First-principles data

Task: estimate the PBEsol result for YGaTl (P-62m).
Answer: volume 23 Å³ per atom

Q: What does GFN1-xTB (tight binding) give for Ge11C (P3m1) (+0.8% biaxial strain in the (0001) plane)?
A: The volume is 23 Å³ per atom.

Task: estimate the PBEsol result for YLuAl2O6 (P-3m1, No. 164) (+2.4% strain applied along the [0001] axis).
Answer: volume 12 Å³ per atom

Q: What does EAM (force field) give for Ti2W5 (Fmmm, No. 69)?
A: The volume is 16 Å³ per atom.

Task: estimate the SevenNet-0+D3(BJ) (machine-learned potential) result for YAl2N3 (Cmc2_1, No. 36) (-1% strain applied along the [010] axis).
Answer: volume 12 Å³ per atom

Q: What does PBEsol give for K4Cd2CS2 (P4/mmm, No. 123) (pressure: 1.5 GPa)?
A: The volume is 24 Å³ per atom.

Task: estimate the vdW-DF result for Ir4Cd (R-3m, No. 166) (under biaxial strain of -0.75% in the (0001) plane).
Answer: volume 16 Å³ per atom

Q: What does PET-OMat-S (machine-learned potential) give for Zn6B2C3O3 (Pmm2) (at 9 GPa) (remark: doubtful: it relaxed to a cell whose proportions differ from the given one's by over 8%)?
A: The volume is 10 Å³ per atom.

Q: What does PBE give for RuV4TaO12 (Cmmm)?
A: The volume is 10 Å³ per atom.

Task: estimate the PBE result for wurtzite BP.
Answer: volume 12 Å³ per atom
In the lab, BP (F-43m) shows a volume of 11.68 Å³/atom (diffraction).

Task: estimate the PBEsol result for CrTaN2 (R-3m, No. 166).
Answer: volume 9 Å³ per atom

Q: What does PBE give for TiAl (P3m1, No. 156)?
A: The volume is 17 Å³ per atom.

Q: What does PBEsol give for KLiBi2O6 (R32, No. 155) (pressure: 12 GPa)?
A: The volume is 12 Å³ per atom.

Q: What does PBEsol give for CePd2Ga2 (P4/nmm) (-1.5% biaxial strain in the (110) plane)?
A: The volume is 18 Å³ per atom.

Task: estimate the r2SCAN result for NiAs-type AlP (P6_3/mmc, No. 194).
Answer: volume 16 Å³ per atom

Q: What does r2SCAN give for marcasite-type FeSe2 (under biaxial strain of +2% in the (010) plane)?
A: The volume is 17 Å³ per atom.
When unstrained FeSe2 (Pnnm) is measured, the volume is 16.48 Å³/atom (50 K, diffraction).

Task: estimate the PBEsol result for Hf3TiO8 (Amm2, No. 38).
Answer: volume 11 Å³ per atom

Q: What does PBEsol give for Si5Ge2CSn2 (Imm2, No. 44) (pressure: 1.5 GPa)?
A: The volume is 20 Å³ per atom.

Task: estimate the PBE result for HfZr2Ni3Al3 (Amm2, No. 38) (under biaxial strain of +3% in the (001) plane).
Answer: volume 16 Å³ per atom

Task: estimate the r2SCAN result for Ag2CuIn (P-6m2) (at 4 GPa).
Answer: volume 17 Å³ per atom

Q: What does PBE+D3 give for neighborite (NaMgF3)?
A: The volume is 12 Å³ per atom.
Measurements on NaMgF3 (Pnma) find a volume of 11.28 Å³/atom (diffraction).

Task: estimate the PBE result for pyrochlore Lu2Ti2O7 (under biaxial strain of -1% in the (001) plane).
Answer: volume 12 Å³ per atom

Task: estimate the PBE+D3(BJ) result for In4Al2P5Sb (Pm, No. 6) (-3% strain applied along the [001] axis).
Answer: volume 25 Å³ per atom

Task: estimate the LDA result for ZnSiN2 (R3m).
Answer: volume 10 Å³ per atom